Computed values

crystal & space group & case & functional & remark & result & experiment \\
\hline
Al2HgPo4 & No. 82 & Te_Po defect, 1 of 20 replaced & DFT-LDA & - & calculated widest gap near the Fermi level 0.317 eV; calculated gap between filled and empty levels 0.317 eV & - \\
Cs2N3Br & P4/mbm & neutral Cs vacancy, 24-atom cell & HSE & - & calculated widest gap near the Fermi level 4.775 eV; calculated gap between filled and empty levels 0.261 eV; net spin moment of the cell 1 μB; largest spin moment on one atom 0.068 μB & - \\
CsLiHgSe2 & Cmme & Ga substituting for Hg, 1 in 6 & GGA-PBEsol & - & calculated widest gap near the Fermi level 1.186 eV; calculated gap between filled and empty levels 0.000 eV & - \\
K2SrZn2S4 & C2/m & Se substituting for S (3-fold site), 1 in 24 & HSEsol & - & calculated widest gap near the Fermi level 3.083 eV; calculated gap between filled and empty levels 3.083 eV & - \\
Mg2HgS3 (magnesium mercury sulfide) & No. 43 & - & r2SCAN-L & - & calculated widest gap near the Fermi level 1.998 eV; calculated gap between filled and empty levels 1.998 eV & - \\
GeS2 & Fdd2 & Ir substituting for Ge (site 1 of 2), 8.33% Ir & HSE & - & calculated widest gap near the Fermi level 1.494 eV; calculated gap between filled and empty levels 1.494 eV; net spin moment of the cell 1 μB; largest spin moment on one atom 0.418 μB & undoped GeS2 (phase not stated): band gap 3.4 eV \\
MgZn2S3 (magnesium zinc sulfide) & No. 31 & N_S defect (next to 1 Mg and 3 Zn), 1 of 12 replaced & HSE & - & calculated widest gap near the Fermi level 3.250 eV; calculated gap between filled and empty levels 0.000 eV & - \\
RbK3Cu2As2 (rubidium potassium copper arsenide) & No. 6 & - & GGA-PBEsol & - & calculated widest gap near the Fermi level 1.039 eV; calculated gap between filled and empty levels 1.039 eV & - \\
BiMg2PO6 & No. 63 & Se_O defect (4-fold site), 1 of 24 replaced & TPSSh & - & calculated widest gap near the Fermi level 3.567 eV; calculated gap between filled and empty levels 3.567 eV & - \\
Al2SnO5 (aluminum tin oxide) & No. 63 & Ga_Sn defect, 1 of 6 replaced & HSE & doubtful: the cell isn't fully relaxed & calculated widest gap near the Fermi level 4.344 eV; calculated gap between filled and empty levels 0.084 eV; net spin moment of the cell 1 μB; largest spin moment on one atom 0.319 μB & - \\
IrGaS (iridium gallium sulfide) & No. 31 & S_Ir[0] defect, calculated in a cell of 24 atoms & HSE & - & calculated widest gap near the Fermi level 0.592 eV; calculated gap between filled and empty levels 0.000 eV & - \\
trigonal GST-147 & - & - & HSE & - & calculated widest gap near the Fermi level 0.533 eV; calculated gap between filled and empty levels 0.533 eV & GeSb4Te7 (amorphous): optical gap 0.5 eV (film, optical transmission) \\
KLaTi2O6 (potassium lanthanum titanium oxide) & No. 12 & - & DD-r2SCANH & - & calculated widest gap near the Fermi level 6.551 eV; calculated gap between filled and empty levels 6.551 eV & - \\
Ca2FePbO6 (calcium iron lead oxide) & No. 14 & - & HSE & not the ground state & calculated widest gap near the Fermi level 1.516 eV; calculated gap between filled and empty levels 1.516 eV; largest spin moment on one atom 3.443 μB & - \\
V3MgO4F4 & No. 6 & Vac_V[0] defect (next to 6 O), calculated in a cell of 24 atoms & r2SCAN0 & doubtful & calculated widest gap near the Fermi level 2.464 eV & - \\
InAl2P3 & R3 & Pb substituting for Al (site 1 of 2), 1 in 16 & HSE & - & calculated widest gap near the Fermi level 1.119 eV; calculated gap between filled and empty levels 0.455 eV; net spin moment of the cell 1 μB; largest spin moment on one atom 0.172 μB & - \\
MoO3-II & P21/m & P substituting for Mo, 1 in 8 & rVV10 & doubtful & calculated widest gap near the Fermi level 1.379 eV & undoped MoO3 (Pnma): band gap 2.9 eV \\
cuprite cuprous oxide & - & Rh_Cu defect, 1 of 16 replaced & DD-RSH-CAM & - & calculated widest gap near the Fermi level 1.689 eV; calculated gap between filled and empty levels 1.689 eV & undoped Cu2O (Pn-3m): band gap 2.17 eV (0 K) \\
InAlN2 & P3m1 & neutral Al-on-In antisite, 36-atom cell & GW (G₀W₀@r2SCAN) & - & calculated widest gap near the Fermi level 2.210 eV; calculated gap between filled and empty levels 2.210 eV & Al0.5In0.5N (alloy, wurtzite, P63mc): optical gap 2.56 eV (film, sputtered on sapphire, degenerate n-type 10^20-10^21 cm-3, Burstein-Moss shifted) \\
Al10In4GeSb13 & No. 1 & - & HSE & - & calculated widest gap near the Fermi level 1.269 eV; calculated gap between filled and empty levels 0.000 eV & - \\
Cs2KRhF6 (cesium potassium rhodium fluoride) & No. 225 & Na_K defect, 1 of 4 replaced & DD-PBE0 & - & calculated widest gap near the Fermi level 7.269 eV; calculated gap between filled and empty levels 7.269 eV & - \\
InCdSbTe & No. 160 & - & HSE & - & calculated widest gap near the Fermi level 0.716 eV; calculated gap between filled and empty levels 0.716 eV & - \\
Sr3Mg2Cu2As4 (strontium magnesium copper arsenide) & No. 164 & In_Mg defect, 1 of 8 replaced & HSE & - & calculated widest gap near the Fermi level 0.580 eV; calculated gap between filled and empty levels 0.000 eV & - \\
Ca3SiO & No. 74 & Hf_Ca defect (10-fold site), 1 of 18 replaced & HSE & - & calculated widest gap near the Fermi level 0.326 eV; calculated gap between filled and empty levels 0.000 eV & undoped Ca3SiO (Imma): band gap 0.87 eV (powder, diffuse reflectance) \\
Nb2Na2Se3S & No. 156 & H_i[0] defect, calculated in a cell of 32 atoms & DFT-LDA & - & calculated widest gap near the Fermi level 0.287 eV; calculated gap between filled and empty levels 0.000 eV & - \\
Cs2MgH4 & I4/mmm & - & r²SCAN & - & calculated widest gap near the Fermi level 3.527 eV; calculated gap between filled and empty levels 3.527 eV & - \\
tungsten trioxide (WO3) & No. 129 & - & DD-PBE0 & - & calculated widest gap near the Fermi level 1.855 eV; calculated gap between filled and empty levels 1.855 eV & WO3 (γ, monoclinic I): band gap 2.6 eV (298 K) \\
LiH2OCl & No. 51 & - & DD-RSH-CAM & - & calculated widest gap near the Fermi level 9.139 eV; calculated gap between filled and empty levels 9.139 eV & - \\
SrB2C2 & No. 140 & Ga_B defect, 1 of 16 replaced & HSE & - & calculated widest gap near the Fermi level 0.795 eV; calculated gap between filled and empty levels 0.795 eV & - \\
ScBaNaSi2O7 & No. 11 & H_O defect (site 1 of 5), 1 of 14 replaced & SCAN+rVV10 & - & calculated widest gap near the Fermi level 2.812 eV; calculated gap between filled and empty levels 1.629 eV & - \\
rhombohedral KNbO3 & R3m & - & PBE0 & - & calculated widest gap near the Fermi level 4.429 eV; calculated gap between filled and empty levels 4.429 eV & - \\
Ba2LaNbO6 (barium lanthanum niobium oxide) & No. 12 & S_O defect (5-fold site), 1 of 24 replaced & HISS & - & calculated widest gap near the Fermi level 4.764 eV; calculated gap between filled and empty levels 4.764 eV & - \\